Crystal & Symmetry & experiment & Method & Electronic band gap at the r2SCAN+SOC level [eV] \\
\hline
RaBi₂O₆ & P3̄1m & - & r2SCAN + SOC & 1.77 \\
Ba8In6O17 & C2/m & - & r2SCAN + SOC & 0.93 \\
HgNb₂O₆ & C2/m & - & r2SCAN + SOC & 2.56 \\
BaMgF₄ & Cmc2₁ & optical gap 9.5 eV (absorption onset from transmission and excitation spectra) & r2SCAN + SOC & 8.00 \\
TlNbOBr₄ & C2 & - & r2SCAN + SOC & 1.25 \\
YInGa₂Cl₆ & R3 & - & r2SCAN + SOC & 3.20 \\
CsKPbCl6 & P312 & - & r2SCAN + SOC & 2.19 \\
SrAcON & P4/mmm & - & r2SCAN + SOC & 0.00 \\
LaAs₃O₉ & Cmcm & - & r2SCAN + SOC & 1.80 \\
Cs₂Na(NH₂)₃ & P4₂/m & - & r2SCAN + SOC & 2.21 \\
C₁₂H₁₃N₂O₈V & P1̄ & - & r2SCAN + SOC & 3.32 \\
CsLi₂I₃ & P4̄m2 & - & r2SCAN + SOC & 4.47 \\
C₁₄H₁₁NO & P2₁ & - & r2SCAN + SOC & 2.90 \\
CH₅ClN₆ & P2₁/c & - & r2SCAN + SOC & 4.36 \\
C₉H₈Br₂O & P2₁/c & - & r2SCAN + SOC & 4.01 \\
Ba₂H₃I & P3̄m1 & - & r2SCAN + SOC & 2.75 \\